DFT results

CsNdNi₄Ge₄ (No. 123) by DFT-r2SCAN => average volume per atom 20.3 Å^3/atom
BiGeTe3 (P-31m), temperature: 900, bands: hse06, carriers: holes, doping: 19 by strained cells' stresses (r2SCAN+rVV10) => AMSET input longitudinal modulus 41 GPa
PtHg₄ (No. 229) by DFT-r2SCAN => formation enthalpy -0.15 eV/atom [experiment: formation enthalpy = -82 kJ/mol, or -0.17 eV/atom (quoted)]
dihafnium nitride (Hf₂N) (No. 136), (110) face by DFT-r2SCAN => E_vac − E_F 3.57 eV
(0001) WBSe₃ surface (No. 164) by r2SCAN+rVV10 => γ_surf 0.14 J m-2
LaNi₁₂ (No. 139) by DFT-r2SCAN => absolute ratio of negative- to positive-Grüneisen mode contributions to thermal expansion at room temperature, calculated with r²SCAN 0.00 %, α_V/3 at room temperature (r2SCAN, full QHA) 12.8 ppm/K
FeCo₄Ni₃ (No. 139) by DFT-r2SCAN => net magnetic moment μ 1.54 μ_B/atom
Ti3SnO7 (P21/m) by r2SCANh => average volume per atom 11.9 Å^3/atom